Calculations on a two-dimensional (2D) nanosheet of BiTeI (bismuth tellurium iodide) [No. 156] (1L) with PBEsol+D3(BJ) yield a harmonic average of the effective mass of holes over crystal directions of 0.774 m_e.
With DFT-PBEsol, we obtain for an Al atom occupying a Zn lattice site (site 2 of 2) in Zn3P2S8 [No. 118] (substitution level 1/6) a computed largest eigenvalue gap in the neighborhood of the Fermi level of 1.944 eV and a computed energy gap between occupied and unoccupied states of 0.000 eV. Experimentally, undoped Zn3P2S8 (P-4n2) has a band gap of 3.12 eV (optical).